DFT results

Within r2SCAN, TaCo (P4/nmm, tetragonal) is found to have a volume of 14.6 A^3/atom.
Within PBEsol, La2W2C3 (C2/m) is found to have a volume of 16.9 A^3/atom.
Sc3GaAl3N7 (R3m, rhombohedral) (under uniaxial strain of +1% in the [1-100] direction) was studied in PBEsol, where its volume equals 9.8 A^3/atom.
Within PBEsol, Y2NiAl4Ge2 (I4/mmm, tetragonal) (biaxial ε∥ = -3.6%, (110) plane) is found to have a volume of 17.1 A^3/atom.
TiRu4Al3 (P4/mmm, tetragonal) was studied in PBEsol, where its volume equals 13.4 A^3/atom.
Within optPBE-vdW, Sc2Ti3N4 (P-3m1, trigonal) is found to have a volume of 11.4 A^3/atom.
ZnTe (P6422) (-2% biaxial strain in the (10-10) plane) was studied in PBEsol, where its volume equals 24.5 A^3/atom. Measurements on unstrained ZnTe (F-43m) find a volume of 28.08 Å³/atom (diffraction).
GaSb3S3Te3 (Pm, monoclinic) was studied in rev-vdW-DF2, where its volume equals 27.5 A^3/atom.
CaMg2S3 (Immm) was studied in PET-OMAD-S (machine-learned potential), where its volume equals 19.1 A^3/atom.
Within BEEF-vdW, Hf4CrN4 (I4/m, tetragonal) is found to have a volume of 12.1 A^3/atom.
Within PBEsol, Hf2Ge (I4/mcm, tetragonal) (biaxial ε∥ = +1.6%, (110) plane) is found to have a volume of 19.2 A^3/atom.
Co2Ni9As (P4/mmm, tetragonal) (biaxial ε∥ = -0.8%, (001) plane) was studied in PBEsol, where its volume equals 10.6 A^3/atom.
Within r2SCAN, Lu3PdNi2 (P4/mmm, tetragonal) (biaxial ε∥ = -2%, (100) plane) is found to have a volume of 18.0 A^3/atom.
Gd2S3-type Y2O3 (Pnma) was studied in PBEsol, where its volume equals 12.5 A^3/atom. In the lab, Y2O3 (Ia-3) shows a volume of 14.87 Å³/atom (diffraction).
HfPd9Ga2 (P4/mmm) was studied in PET-MAD-S 1.6 (machine-learned potential), where its volume equals 15.1 A^3/atom.
Within PBEsol, Hf6ZnBi2 (P-62m, hexagonal) is found to have a volume of 21.4 A^3/atom.
Within PBEsol, BaAuAg (C2/m, monoclinic) (under uniaxial strain of -2.25% in the [100] direction) is found to have a volume of 27.2 A^3/atom.
Within AM05, LaCsSeTe (R3m) is found to have a volume of 39.0 A^3/atom.
Within PET-OMAD-S (machine-learned potential), SrLaRu2Pb2 (P4mm, tetragonal) is found to have a volume of 25.9 A^3/atom.
Within PBEsol, KBe2BO3F2 (R32, rhombohedral) is found to have a volume of 11.8 A^3/atom. Experiment gives it a volume of 11.78 Å³/atom (diffraction).
Within PBEsol, CsCl-type lead(II) selenide (pressurized to 2 GPa) is found to have a volume of 24.6 A^3/atom. Experimentally, PbSe (Fm-3m) at ambient pressure has a volume of 28.45 Å³/atom (120 K, diffraction).
YNi4B (P6/mmm, hexagonal) was studied in SevenNet-0 (machine-learned potential), where its volume equals 12.4 A^3/atom.
Within r2SCAN+rVV10, rhombohedral graphite (carbon) (R-3m, rhombohedral) (under uniaxial strain of +1% in the [11-20] direction) is found to have a volume of 8.8 A^3/atom. As measured, unstrained C (R-3m) has a volume of 8.74 Å³/atom (diffraction).
Cu2HgSnS3Se (Cm, monoclinic) was studied in PBEsol, where its volume equals 21.7 A^3/atom.
CrPt4CoP (P4/mmm, tetragonal) was studied in PBEsol (remark: doubtful), where its volume equals 14.1 A^3/atom.
B4N2PBi (Cm, monoclinic) was studied in PET-OMat-S (machine-learned potential), where its volume equals 13.7 A^3/atom.
AlGa5N5As (P3m1, trigonal) (pressurized to 6 GPa) was studied in r2SCAN+rVV10, where its volume equals 12.4 A^3/atom.
Within HSE06+D3, C6H4BrPO2 (P1, triclinic) (pressurized to 2 GPa) is found to have a volume of 12.0 A^3/atom.
Within r2SCAN, SrMg2V2O8 (R3m) is found to have a volume of 12.5 A^3/atom.
Within PBEsol, Sc2FeRu3C2P2 (Cm) is found to have a volume of 13.0 A^3/atom.
Within PBEsol, Hg4SSe2Te (Pmm2, orthorhombic) (pressurized to 2 GPa) is found to have a volume of 28.3 A^3/atom.
Within WC, rock-salt LaS (Fm-3m) is found to have a volume of 24.6 A^3/atom. In experiments on it, the volume is 25.08 Å³/atom (diffraction).